crystal, symmetry, case, theory, remark, result, measured
ordered GaSb₀.₂₅As₀.₇₅, #215, uniaxially strained by -3% along [110], LDA, -, computed band gap 0.00 eV, "GaSb0.25As0.75 (alloy, F-43m): band gap 1.08 eV (film, 300 K, photoemission)"
MgSnSeTe, #187, pressurized to 0.5 GPa, rev-vdW-DF2, -, average volume per atom 35.2 Å³/atom, -
La3Ti2N3O4, I-4m2, at 8 GPa, PET-OMat-S (machine-learned potential), -, average volume per atom 12.9 Å³/atom, -
barium calcium titanium oxide (Ba₂CaTi₃O₉), #123, "under biaxial strain of +1.5% in the (001) plane, other dimensions fixed", LDA, -, computed band gap 1.58 eV, -
cubic CsPbBr3, Pm-3m, -, PBE, -, lattice parameter a 6.010 Å; density 4.436 g/cm³; avg. NN distance r_NN 3.254 Å; shortest Pb–X distance (X in the first shell) 3.005 Å; first-shell Pb bond distance (max.) 3.005 Å, "a = 5.874 Å (perovskite, high-temperature form); CsPbBr3 (orthorhombic, Pnma): density 4.86 g/cm³"
GeSi3O8, Cmmm, -, HSE06@PBE, -, computed E_g (direct) 5.554 eV, -
Cu6Sn5, C2/c, -1.5% biaxial strain in the (001) plane, MACE-MPA-0 (machine-learned potential), -, average volume per atom 18.0 Å³/atom, unstrained Cu6Sn5 (C2/c): volume 17.78 Å³/atom (diffraction)
indium aluminum nitride (InAl₂N₃), #8, -, PBE, -, directional harmonic mean hole mass ⟨1/m_h*⟩⁻¹ 0.635 mₑ, -
ordered Sn₀.₅Ge₀.₅Bi₂Te₄, -, "freestanding sheet, +3% in-plane uniaxial strain perpendicular to the shortest lattice vector", PBE, -, CBM depth below vacuum 4.53 eV, -
ordered Hf₀.₂₅Zr₀.₂₅Ti₀.₅O₂, #119, -, PBE, -, density 5.487 g/cm³; avg. NN distance r_NN 1.862 Å; lattice parameter a 6.823 Å; c 6.416 Å; mean Ti-site bond distance (CN = 4) 1.811 Å, -
Cd2GeSiO6, R3, "+2.4% uniaxial strain along [0001], other dimensions held", PBEsol, without LO-TO splitting, highest Γ-point phonon frequency 698 1/cm, -
Ni3AgBi, P-6m2, on the lattice of Ni3InBi, PBE, -, avg. NN distance r_NN 2.552 Å; mean Ag-site bond distance (CN = 8) 2.754 Å, -
sinoite (Si₂N₂O), -, -, r2SCAN, -, computed band gap 5.61 eV, -
lanthanum nickel germanide (LaNi₂Ge₂), #139, -, PET-OMat-S (machine-learned potential), without LO-TO splitting, highest Γ-point phonon frequency 233 1/cm, -
InGa2BN4, Pm, -, PBE, -, directional harmonic mean hole mass ⟨1/m_h*⟩⁻¹ 0.390 mₑ, -
intermetallic CuCo₃, #65, -, MACE-MPA-0 (machine-learned potential), -, average volume per atom 11.2 Å³/atom, -
ordered AlTa₀.₅Nb₀.₅O₄, #12, -, PBE+U, -, computed E_g (direct) 1.398 eV, -
Sr2CaTeO6, C2/m, -, PBEsol, -, computed band gap 3.51 eV, "Sr2CaTeO6 (monoclinic double perovskite, P21/c): band gap 3.75 eV (ceramic, UV-vis diffuse reflectance)"
ZrHf₂S₄Se₂, #156, biaxially strained by +1% in the (0001) plane, r2SCAN+rVV10, -, CBM effective mass 0.61 mₑ, -
ordered Hg₀.₂₅Zn₀.₇₅S, #6, biaxially strained by +3% in the (010) plane, WC, -, computed band gap 0.69 eV, -
intermetallic NiCuAl₂, #44, -, PW91, -, density of states N(E) averaged over approximately E_F ± 0.2 eV 0.372 states/eV per atom; average v_F 6.850 10⁵ m/s, -
EuGe2-type BaSi₂, -, -, PBE+D3, without LO-TO splitting, highest Γ-point phonon frequency 403 1/cm, "BaSi2 (orthorhombic, Pnma): highest zone-centre phonon 486 cm⁻¹ (film, Raman microscopy)"
Sc2TaBiN4, P-6m2, -1.5% uniaxial strain along [1-100], PET-OMAD-S (machine-learned potential), -, average volume per atom 11.9 Å³/atom, -
Zr3Si3N8, R-3m, +1.5% uniaxial strain along [11-20], PBEsol, -, strain averaged over the two transverse directions -0.509 %, -
Co₃GeSi₂, #65, "under biaxial strain of +2% in the (010) plane, other dimensions fixed", vdW-DF, -, total magnetic moment per atom 0.31 μ_B/atom, -
ZnSe, P63mc, on the lattice of ZnS, PBE0@PBE, -, computed band gap 3.67 eV, "unstrained ZnSe (wurtzite, P63mc): band gap 2.8 eV (300 K, direct)"
ordered In₀.₅Ga₀.₅AlO₃, #146, "R3 ordering, 88% unlike pairs", MS2, -, computed band gap 3.46 eV, -
silver tin iron fluoride (AgSnFe₂F₉), #15, -, PBE+U, -, lattice parameter a 7.727 Å; lattice parameter b 12.62 Å; c 7.689 Å; conventional unit cell angle β 96.30 °, -
SnSiC2, P-4m2, -, HSE06@PBE, -, computed band gap 1.90 eV, -
3R-InSe, -, uniaxially strained by -1% along [0001], PBE+D3(BJ), -, lattice parameter a 4.045 Å; c 24.67 Å; density 5.524 g/cm³; avg. NN distance r_NN 2.662 Å; shortest Se–X distance (X in the first shell) 2.661 Å; first-shell Se bond distance (max.) 2.662 Å, "unstrained InSe (rhombohedral, R3m): a = 4.015 Å, density 5.53 g/cm³"
TiWAl2Co2, Pm, -, AM05, doubtful: it includes the strain energy of another functional's geometry, ΔH_f -0.31 eV per atom, -
silver gold telluride (AgAuTe), #63, uniaxially strained by -1.5% along [001], PBEsol, -, lattice parameter a 4.419 Å; lattice parameter b 8.599 Å; c 7.670 Å; density 9.854 g/cm³; avg. NN distance r_NN 2.699 Å; shortest Au–X distance (X in the first shell) 2.699 Å, -